| Compound | Space group | Functional | Mean atomic volume [Å³ per atom] | expt. |
|---|---|---|---|---|
| cubic gallium phosphide | - | DFT-PBEsol | 20.6 | volume 20.24 Å³/atom (diffraction) |
| aluminum chloride | C2/m | r2SCAN+D4 | 22.4 | volume 22.09 Å³/atom (diffraction) |
| In<sub>2</sub>Ga<sub>3</sub>AlAs<sub>5</sub>P | Cm | MACE-MPA-0 (machine-learned potential) | 25.1 | - |
| WGeSi | I4mm | DFT-PBE | 14.6 | - |
| Mg<sub>6</sub>SiGe<sub>2</sub> | Immm | PBEsol+D3 | 21.1 | - |
| Hg3Zn3Se3TeS2 | P31m | Stillinger-Weber (force field) | 25.2 | - |
| PbGe | F-43m | CHGNet 0.3.0 (machine-learned potential) | 34.1 | - |
| Ga<sub>2</sub>Al<sub>2</sub>P<sub>3</sub>As | Pm | GFN1-xTB (tight binding) | 22.0 | - |